PBEsol run on Cs2TlMnCl6(110) surface (Fm-3m), 11.2 Å thick finished: magnetic moment = 0.40 μB per atom
PET-OMAD-S (machine-learned potential) run on Hg3S2Te(010) surface (Cc), 13.0 Å thick finished: surface energy = 0.15 J/m²
HSE06 run on CmAs, (001) slab, approx. 12 Å thick, with Er on the outermost Cm sites finished: computed band gap = 0.00 eV
PBEsol run on Hf4IrZn3 (Pmmm), Zn_Hf[0] center (next to 8 Zn), cell size N_atoms = 32 finished: density of states within about 0.4 eV of the Fermi level = 0.543 states/eV per atom
rVV10 run on NbTi2Se6 (C2/m) finished: formation energy = -0.96 eV per atom
r²SCAN+D3(BJ) run on Sr2LaInTe4 (P2/m), I_Te center (next to 2 In, 1 La and 3 Sr), sublattice concentration 1/16 (remark: doubtful) finished: net spin moment of the cell = 0.166 μB, largest spin moment on one atom = 0.029 μB
PBEsol run on GdAlO3 perovskite (Pnma), (100) surface, 10.6 Å film finished: mean distance to the nearest neighbour = 1.950 Å, distance between the film's outermost nuclei = 9.840 Å, shortest distance between two atoms = 1.822 Å
HSE06 run on In3PAs2(100) surface (Imm2), 6.4 Å thick finished: computed band gap = 1.12 eV; vs lab value: bulk In3PAs2 (alloy, F-43m): band gap = 0.7 eV (0 K, transmission edge and photoluminescence)
r2SCAN run on TiZnGa (P-6m2), (11-20) surface, 8.4 Å film finished: surface energy = 1.55 J/m²
r2SCAN run on LaNi2BiAs(100) surface (P4/nmm), 8.8 Å thick finished: mean distance to the nearest neighbour = 2.569 Å, distance between the film's outermost nuclei = 7.498 Å, shortest distance between two atoms = 2.313 Å
r2SCAN run on Zr3Rh2PdAl3 (P-62m) finished: formation energy = -0.90 eV per atom
PBEsol run on Fe2Si (P-3m1) finished: density of states within about 0.4 eV of the Fermi level = 0.672 states/eV per atom, spin polarisation near the Fermi level = 22.58 %, largest spin moment on one atom = 2.552 μB